Q: What does revPBE give for NaInTe2 [I4/mcm]?
A: The lattice constant a is 8.576 angstrom and the lattice parameter c is 7.369 angstrom.
Experimentally, it has a = 8.33, c = 7.27 Å.

Q: What does HSEsol give for hexagonal DyCuGe [P6₃mc]?
A: The mean atomic volume is 18 Å³ per atom.

Q: What does PET-OMat (a learned potential that was trained on PBE), at its own relaxed structure and not DFT's give for cubic barium zirconate?
A: The formation energy is -3.3 eV/atom.
In the lab, it shows a formation enthalpy of -1780 kJ/mol, or -3.689 eV/atom (298 K, Barin's thermochemical tables).

Task: estimate the RPBE result for half-Heusler YNiSb.
Answer: calculated direct band gap 1.12 eV

Task: estimate the vdW-DF2 result for K3SmGa3B12S12I [P6322].
Answer: mean atomic volume 22 Å³ per atom
In the lab, K3SmGa3B12S12I (P6322) shows a volume of 21.05 Å³/atom (293 K, diffraction).

Task: estimate the HSE06+D3 result for Na3As-type sodium antimonide.
Answer: calculated direct band gap 1.29 eV
Experiment gives it a band gap of 1.1 eV (hexagonal, n-type photocathode).

Task: estimate the r2SCANh result for HgIn2Te4 [I-42m] (remark: of the electrons alone, at long wavelengths).
Answer: index of refraction (n) 2.97 and birefringence 0.00828

Q: What does HSEsol give for carlinite (thallium(I) sulfide)?
A: The calculated direct band gap is 1.41 eV.
Experimentally, it has a band gap of 1.12 eV (anti-CdI2-type superstructure, optical absorption).

Task: estimate the revTPSS result for tetragonal Zn₃P₂S₈ [P4̄n2].
Answer: calculated bandgap 2.5 eV
Measurements on it find a band gap of 3.12 eV (optical).

Task: estimate the HSE06 result for Cu3Au-type PdCu₃.
Answer: mean atomic volume 13 Å³ per atom
When it is measured, the volume is 12.56 Å³/atom (diffraction).

Q: What does MS2 give for vacancy-ordered double perovskite cesium tellurium iodide?
A: The lattice constant a is 11.874 angstrom.
Experimentally, it has a = 11.7 Å.

Task: estimate the SCAN result for body-centered orthorhombic beryllium hydride.
Answer: mean atomic volume 8 Å³ per atom
In experiments on it, the volume is 8.09 Å³/atom (diffraction).

Q: What does RPBE give for malayaite (CaSnSiO₅) (remark: of the electrons alone, at long wavelengths)?
A: The index of refraction (n) is 1.86 and the birefringence is 0.0523.
As measured, it has a refractive index of 1.784 (malayaite, at 589 nm, single value given for biaxial mineral).

Q: What does PBE+D3 give for orthorhombic EuCdGeS₄ [Ama2]?
A: The calculated bandgap is 0.2 eV.
In experiments on EuCdGeS4 (Ama2), the band gap is 2.5 eV (orthorhombic).

Q: What does r2SCAN with independent particles and HSE06's gap, where absorption reaches 1 per μm give for tetragonal strontium copper oxychloride (Sr₂CuO₂Cl₂) [I4/mmm] (geometry: r2SCAN) (remark: by direct transitions alone, 0.82 eV above the indirect gap)?
A: The calculated E_g^opt is 3.54 eV.
As measured, Sr2CuO2Cl2 (I4/mmm) has an optical gap of 2.0 eV (roughly, at the peak of the charge-transfer exciton, at an unstated temperature, from the optical absorption spectrum).

Task: estimate the r2SCANh result for B2 TiCo [Pm-3m].
Answer: spin magnetic moment of Ti 0.45 Bohr magnetons and spin magnetic moment of Co 1.68 Bohr magnetons

Task: estimate the optB88-vdW result for rocksalt potassium bromide [Fm3̄m].
Answer: lattice constant a 6.559 angstrom
Experiment gives it a = 6.58 Å (rock-salt, powder X-ray diffraction).

Q: What does RPBE give for hexagonal tungsten carbide [P6̄m2]?
A: The formation energy is -0.1 eV/atom.
In experiments on WC (P-6m2), the formation enthalpy is -9.1 kcal/mol (hexagonal).

Task: estimate the B3LYP result for rhombohedral rubidium metaborate (RbBO₂) [R3̄c].
Answer: formation energy -2.5 eV/atom
When RbBO2 (R-3c) is measured, the formation enthalpy is -232 kcal/mol (298 K).

Q: What does revPBE give for rutile-type cobalt(II) fluoride?
A: The G (polycrystalline average) is 22.5 GPa, the polycrystalline elastic modulus E is 62.2 GPa, the isotropic Poisson's ratio is 0.383, the elastic stiffness coefficient c11 is 92.0 GPa, the elastic stiffness coefficient c12 is 86.4 GPa and the elastic stiffness coefficient c13 is 72.2 GPa.
Measurements on it find a shear modulus of 39.22 GPa (rutile, 298 K, Hill average from single-crystal elastic constants, resonance) and a Poisson's ratio of 0.347 (rutile, 298 K, Hill average from single-crystal elastic constants, ultrasonic pulse).

Q: What does PBEsol give for cubic Tl₃TaS₄ [I4̄3m]?
A: The lattice constant a is 7.599 angstrom.
In the lab, it shows a = 7.67 Å (diffraction).

Task: estimate the RPBE result for trigonal Pd₂In₃ [P3̄m1].
Answer: mean atomic volume 21 Å³ per atom

Task: estimate the BEEF-vdW result for zircon dysprosium vanadate.
Answer: elastic stiffness coefficient c33 290 GPa, elastic stiffness coefficient c44 44.9 GPa and elastic stiffness coefficient c66 18.8 GPa
In experiments on it, the C66 is 15 GPa.

Task: estimate the BEEF-vdW result for orthorhombic Ba₅In₄Te₄S₇ [Imm2].
Answer: formation energy -1.4 eV/atom